Simulation summary

compound  symmetry  method  bulk elastic modulus [GPa]  observed
Ca2RhZn  P21/m  DFT (r2SCAN)  44  -
Ni8Al intermetallic  I4/mmm, #139  DFT (r2SCAN)  211  -
Ti5Si2Sb  I4/mcm  DFT (r2SCAN)  138  -
LuB4 (lutetium tetraboride)  P4/mbm, #127  r2SCAN+rVV10  189  -
niobium iridium germanide NbIrGe  Pnma, #62  DFT (r2SCAN)  242  -
Pd5GaAl2 intermetallic  I4/mmm, #139  DFT (r2SCAN)  166  -
B-type scandium oxide  C2/m, #12  DFT (r2SCAN)  190  Sc2O3 (Ia-3): bulk modulus = 189 GPa (powder, equation of state)
potassium zirconium telluride K2ZrTe3  P2_1/c, #14  r2SCAN+rVV10  18  -
γ-iron orthosilicate  -  r2SCAN+U  200  bulk modulus = 192 GPa (spinel)
Sc2CuGa8 intermetallic  P4/mmm, #123  DFT (r2SCAN)  85  -
manganese iron boride MnFeB2  Amm2, #38  DFT (r2SCAN)  240  -
CsSbSe2  P2_1/c, #14  r2SCAN+rVV10  19  -